[r²SCAN] Y3Ag2Si4 (C2/m), neutral Si self-interstitial, 27-atom supercell, referenced to the pure elements: formation enthalpy = 1.68 eV
[HSE] MgTe (F-43m): theoretical maximum bandgap in the neighbourhood of the Fermi energy = 3.299 eV, theoretical energy separation between the highest filled and lowest empty states = 3.299 eV; vs observed: band gap 3.5 eV (quoted in the Experimental column of Table 1)
[rev-vdW-DF2] Sr2Ti2Sb2OF2 (I4/mmm), S substituting for Sb, 1 in 8 (remark: doubtful: it includes the strain energy of another functional's geometry): substitution energy = -1.71 eV
[GGA-PBEsol] In4PAs3 (R-3m), (11-20) surface, 7.9 Å film: DOS within ~0.2 eV of EF = 0.432 states/eV per atom
[vdW-DF2] SrMnBi2 (C2): theoretical energy separation between the highest filled and lowest empty states = 0.000 eV
[HSE] TiMo2 (I4/mmm), (110) slab, film thickness 4.4 Å (remark: doubtful: it includes the strain energy of another functional's geometry): surface energy = 2.78 J m⁻²
[HSE] TiIrCuAl (F-43m), (110) slab, film thickness 10.7 Å: WF = 4.33 eV
[LDA] Zr4CoPd (P4/mcc), (101) slab, film thickness 4.1 Å: WF = 3.18 eV
[AM05] Ta4NbW11Ge4Si28 (I4mm): DOS within ~0.4 eV of EF = 0.235 states/eV per atom
[GGA-PBEsol] hexagonal hafnium diboride, substitutional Na impurity at the Hf site, 1 out of 8: DOS within ~0.4 eV of EF = 0.139 states/eV per atom
[M06-HF] Cu2CdSnTe4 (I-42m), substitutional Se impurity at the Te site, 1 out of 16: theoretical energy separation between the highest filled and lowest empty states = 5.491 eV
[PET-OMat-S (machine-learned potential)] Co3NiCu2 (P-6m2), (11-20) surface, 7.4 Å film: surface energy = 2.22 J m⁻²
[r²SCAN] ZnInF6 (R-3), (11-20) slab, film thickness 10.5 Å: DOS within ~0.2 eV of EF = 0.787 states/eV per atom
[PET-OMat-S (machine-learned potential)] In5NP3As (R3m): elastic stiffness c44 = 26.71 GPa, polycrystalline Poisson's ratio ν (Hill average) = 0.291, hardness (Vickers, empirical estimate) = 4.471 GPa, polycrystalline P-wave velocity = 4.464 km s⁻¹, aggregate shear-wave velocity VS = 2.423 km s⁻¹, Debye temperature from elastic constants = 275.7 K
[TM] CuInCrS4 (Imma), substitutional Ag impurity at the Cu site, 1 out of 4: DOS within ~0.4 eV of EF = 0.558 states/eV per atom, DOS spin polarization near EF = 44.40 %, net spin magnetic moment per cell = 8.445 μ_B, maximum site-projected spin moment = 2.771 μ_B
[r2SCAN+D3(BJ)-ATM] BaBi2O6 (P-31m), P substituting for O, 1 in 18: substitution energy = 2.09 eV
[HSE] LaBiAl2O6 (Imm2), substitutional Ti impurity at the Bi site, 1 out of 4: theoretical maximum bandgap in the neighbourhood of the Fermi energy = 3.084 eV, theoretical energy separation between the highest filled and lowest empty states = 3.084 eV, net spin magnetic moment per cell = 1 μ_B, maximum site-projected spin moment = 0.757 μ_B
[GGA-PBEsol] KPrTe4 (P4/nbm), (100) slab, film thickness 10.2 Å: DOS within ~0.2 eV of EF = 1.302 states/eV per atom, maximum site-projected spin moment = 2.137 μ_B
[r²SCAN] Cd3SSeTe (Cc), (010) slab, film thickness 3.8 Å: theoretical band gap Eg = 2.24 eV
[HSE] K2PdF3Cl (Amm2): theoretical maximum bandgap in the neighbourhood of the Fermi energy = 3.472 eV, theoretical energy separation between the highest filled and lowest empty states = 3.472 eV
[RS-DDH] Mg3Sn2ZnO6 (Pm), Se substituting for O (next to 1 Mg and 3 Sn), 1 in 24: theoretical maximum bandgap in the neighbourhood of the Fermi energy = 2.333 eV, theoretical energy separation between the highest filled and lowest empty states = 2.333 eV
[r²SCAN] Y2NiZn, (110) film, about 10 Å thick: DOS within ~0.2 eV of EF = 0.755 states/eV per atom
[GGA-PBEsol] VNi7 (P-6m2), neutral Ni vacancy (site 1 of 3), 24-atom supercell, Ni-rich conditions: formation enthalpy = 1.65 eV
[r²SCAN] Ni2AgCu3 (P4/mmm) (remark: doubtful): length of lattice vector c = 10.02 angstrom